Computed values

Calculations on NaCs2P (#194) with LDA (remark: doubtful: it relaxed to a cell whose proportions differ from the given one's by over 8%) yield a minimum optical phonon frequency ω_min at the Γ point (imaginary modes negative) of 45.06 cm^-1.
With PBEsol, we obtain for ZnMn5 (#65) an average DOS within approximately ±0.2 eV of the Fermi level of 0.936 states/eV per atom, a degree of spin polarisation around EF of 45.88 %, a Hill shear modulus of 88.14 GPa, a Young's modulus E in the Hill approximation of 232.5 GPa, a highest spin magnetic moment among all atomic sites of 2.574 μ_B and a ν (Hill average) of 0.319.
Calculations on CdH2 (#60) with r²SCAN yield a Debye temperature ΘD from the average sound velocity of 274.9 K.
Calculations on Cu2RhBr6 (R-3) (on the lattice of Cu2RhCl6) with r2SCAN+D3(BJ) yield a theoretical energy band gap of 0.0 eV.
With r²SCAN, we obtain for Mn3N (P6322) a cell parameter a of 4.857 Å, a lattice parameter c of 4.520 Å, a density of 6.433 g/cc, a mean nearest-neighbour distance of 1.964 Å, a minimum first-shell distance around N of 1.964 Å and a maximum first-shell N–neighbour separation r_max of 1.964 Å.
With HSE12s, we obtain for Al2V3Mo2 (R-3m) a theoretical energy band gap of 0.0 eV.
Calculations on Pb2Co2Ir2ZrHf (#115) with HSE06 (remark: doubtful: it relaxed to a cell whose proportions differ from the given one's by over 8%) yield a highest spin magnetic moment among all atomic sites of 1.877 μ_B.
Calculations on C22H8NiO6S12 (P21/c) with HSE06+D3(BJ) yield a theoretical energy band gap of 0.8 eV.
With N12, we obtain for ZnCdTe2 (#123) a compression modulus of 52 GPa.
Calculations on Al5PdY (#123) with r²SCAN yield an atomic volume of 18 Å^3/atom.
With HSE06, we obtain for CuV3N (#221) (using the Co3CuN cell parameters) an average DOS within approximately ±0.2 eV of the Fermi level of 0.563 states/eV per atom, a Hill shear modulus of 91.65 GPa, a Young's modulus E in the Hill approximation of 252.1 GPa, a c11 of 477.6 GPa, a c12 of 266.2 GPa and a c44 of 83.31 GPa.
Calculations on Co4RhHf5 (#123) with LDA (remark: doubtful: it includes the strain energy of another functional's geometry) yield a formation energy of -0.5 eV per atom.
With TASK, we obtain for PdRb2F3Cl (#38) (remark: doubtful) a me* of 3.13 m_e.
With r²SCAN, we obtain for CuPt4Ti (#216) a formation energy of -0.3 eV per atom.
With PBEsol, we obtain for Co2LaCaSi4 (#38) an average DOS within approximately ±0.2 eV of the Fermi level of 0.621 states/eV per atom.
Calculations on SnCoMnHf (#216) with PET-OMat-S (machine-learned potential) yield a Hill shear modulus of 92.77 GPa, a Young's modulus E in the Hill approximation of 235.0 GPa, a c11 of 293.9 GPa, a c12 of 104.9 GPa, a c44 of 91.61 GPa and a ν (Hill average) of 0.267.
Calculations on Sr2ZrTaO6 (Fm-3m) (on the lattice of Ba2ZrTaO6) with PBEsol yield a ν (Hill average) of 0.288, a speed of sound (longitudinal, polycrystalline) of 6.249 km/s, an isotropic aggregate VS of 3.409 km/s and a Debye temperature ΘD from the average sound velocity of 469.3 K.
With rVV10, we obtain for C18H12N6NiS4 (P-1) (at 3 GPa) (remark: doubtful: the cell isn't fully relaxed) a minimum optical phonon frequency ω_min at the Γ point (imaginary modes negative) of 51.88 cm^-1.
With r²SCAN, we obtain for Rb2CaMgSb2 (P-4m2) a c33 of 32.59 GPa, a c44 of 8.29 GPa, a ν (Hill average) of 0.263, a speed of sound (longitudinal, polycrystalline) of 3.269 km/s, an isotropic aggregate VS of 1.854 km/s and a Debye temperature ΘD from the average sound velocity of 183.3 K.
Calculations on Hf3VS4Te4 (#156) with rMS-RPBEl (remark: doubtful: it includes the strain energy of another functional's geometry) yield a formation energy of -1.0 eV per atom.
Calculations on Cu5Ru3Ti8 (#99) with r²SCAN yield an average DOS within approximately ±0.4 eV of the Fermi level of 0.965 states/eV per atom, a Hill shear modulus of 61.29 GPa, a Young's modulus E in the Hill approximation of 162.7 GPa, a c11 of 255.0 GPa, a c12 of 88.88 GPa and a c13 of 132.0 GPa.
Calculations on BiCs3As6Se12 (#147) with PBEsol yield an atomic volume of 31 Å^3/atom.
With PBEsol, we obtain for Mg3Y2Si2 (#12) (remark: without LO-TO splitting) a highest phonon wavenumber at q = 0 (without LO–TO splitting) of 389 cm^-1.
With M11, we obtain for C10H10Cl2ZnN6O2 (#2) a theoretical Eg^dir of 8.876 eV.
Calculations on B1 NaF (-0.8% (001) biaxial strain) with PBEsol yield an atomic volume of 12 Å^3/atom. When unstrained NaF (Fm-3m) is measured, the volume is 12.49 Å³/atom (341 K, diffraction).
Calculations on CuAgCl6 (#148) with r²SCAN yield an atomic volume of 22 Å^3/atom.
Calculations on NiCl2 (#14) (using the PdCl2 cell parameters) with optPBE-vdW yield a Hill shear modulus of 9.46 GPa, a Young's modulus E in the Hill approximation of 22.88 GPa and a ν (Hill average) of 0.209.
With SCAN, we obtain for Pb3Sn5Si2 (#44) (-4.5% (010) biaxial strain) (remark: doubtful) an elastic strain energy of 33.11 meV atom⁻¹.
Calculations on Cd4ZnO5 (R3m) (at 4 GPa) with PBEsol yield an atomic volume of 15 Å^3/atom.
Calculations on AlMnNb (#194) (ferromagnetic order) with HSE06 yield a magnetization M of 1.0 Bohr magnetons per atom.
Calculations on Cu3Ta2 (#139) with PBEsol yield an average DOS within approximately ±0.2 eV of the Fermi level of 0.793 states/eV per atom.
Calculations on MnGa2Se4 (I-4) with PBEsol yield a highest spin magnetic moment among all atomic sites of 4.061 μ_B and a median optical transition energy of 4.392 eV. As measured, MnGa2Se4 (I-4) has an ordered moment of 4.8 μB (for Mn, neutron powder diffraction at 4.2 and 3 K).